First-principles data

RuTiAl [I4mm], +4.5% shear strain between [110] and [001]
functional: PBEsol+SOC
calculated VBM–CBM gap: 0.0 eV

Ga2B4As3Sb3 [No. 156]
functional: MACE-MPA-0 (machine-learned potential)
bulk modulus B: 94 GPa

Cu2GaAlSe4 [No. 82], fixed Cu2GaAlS4 cell
functional: GGA-PBEsol
remark: without LO-TO splitting
ω_max(Γ): 429 cm-1

Mg5HgSe4Te2 [No. 156]
functional: r²SCAN
conduction-band effective mass: 0.17 m_e

YWO4 [C2/c]
functional: r²SCAN
heat of formation: -2.9 eV per atom

B4PAsSb2 [No. 38], -0.75% (010) biaxial strain
functional: MS2
calculated VBM–CBM gap: 0.9 eV

LuTaO4 [Cmc21]
functional: SOGGA
conduction-band effective mass: 1.72 m_e

W3Mo5 [No. 5], fixed Ta3Mo5 cell
functional: HSEsol
density of states within about 0.2 eV of the Fermi energy: 0.435 states/eV per atom

Sc4HfTiIn6 [No. 139], +2.25% (001) biaxial strain
functional: GGA-PBEsol
remark: without LO-TO splitting
ω_max(Γ): 240 cm-1

Cd2GeTe4 [No. 82]
functional: GGA-PBEsol
bulk modulus B: 31 GPa

La6IrO12 [No. 148], uniaxially strained by +0.8% along [0001]
functional: r²SCANh
largest local magnetic moment (spin contribution): 1.460 μB
E(ε) − E(0): 0.496 meV/atom
applied uniaxial stress (σ > 0 for tension): 1.239 GPa

L10 CoPt, uniaxially strained by -2% along [001]
functional: optB88-vdW
density of states within about 0.2 eV of the Fermi energy: 1.198 states/eV per atom
mean magnitude of the group velocity on the Fermi surface: 3.681 10⁵ m/s
spin polarization near the Fermi level: -63.77 %
largest local magnetic moment (spin contribution): 1.831 μB
E(ε) − E(0): 3.576 meV/atom
applied uniaxial stress (σ > 0 for tension): -4.041 GPa
measured: CoPt (P4/mmm): ordered moment = 1.7 μB (for Co, on a powder)

Hf2SnSSe5 [No. 156], uniaxially strained by +1.6% along [11-20]
functional: HSE06+D3(BJ)
cell volume per atom: 24 Å^3/atom

Ba5SrB2P2O6 [No. 187]
functional: MACE-MPA-0 (machine-learned potential)
isotropic aggregate VS: 2.563 km/s
Debye temperature derived from elastic moduli: 303.3 K

Rb3WO3F3 [No. 146], [1-100]–[11-20] shear strain: +1.5%
functional: DFT-LDA
calculated minimum direct energy gap: 4.486 eV

Zn2SnSiO6 [R3], +1.2% biaxial strain in the (11-20) plane
functional: CHGNet 0.3.0+D3(BJ) (machine-learned potential)
E(ε) − E(0): 2.325 meV/atom
average in-plane stress (tensile positive): 3.024 GPa